[HSE06] tungsten sulfoselenide (WSeS) [Pnma]: calculated E_g^dir = 2.05 eV, calculated E_g (with SOC) = 1.68 eV; vs lab value: WSeS (P3m1): optical gap = 1.9 eV (film, 1 layer, 0 K, photoluminescence); WSeS (alloy, P63/mmc): optical gap = 1.77 eV (1 layer, micro-photoluminescence peak)
[HSE06] Ba6ZrO8 [Fm-3m]: calculated E_g^dir = 4.00 eV
[HSE06] Ga4SbP3 [P63mc]: calculated E_g^dir = 1.25 eV, calculated E_g (with SOC) = 1.14 eV
[HSE06] Ba3Sc2N4 [C2/c]: calculated E_g^dir = 2.57 eV, calculated E_g (with SOC) = 2.48 eV
[HSE06] Si2OSe3 [P-4n2]: calculated E_g^dir = 3.14 eV, calculated E_g (with SOC) = 3.09 eV
[r²SCAN+rVV10] potassium tantalum nitride KTaN2 [R-3m], spin-unpolarized: calculated E_g^dir = 2.20 eV; vs lab value: KTaN2 (Pbca): band gap = 2.5 eV (powder, diffuse reflectance)
[HSE06] B2AsP [Pna21]: calculated E_g^dir = 1.82 eV
[r²SCAN+U] KCu3Ni3Sc(P2O7)4 [P2]: calculated E_g^dir = 2.10 eV
[HSE06] CuHgZn2InS5 [P1]: calculated E_g^dir = 1.51 eV, calculated E_g (with SOC) = 1.51 eV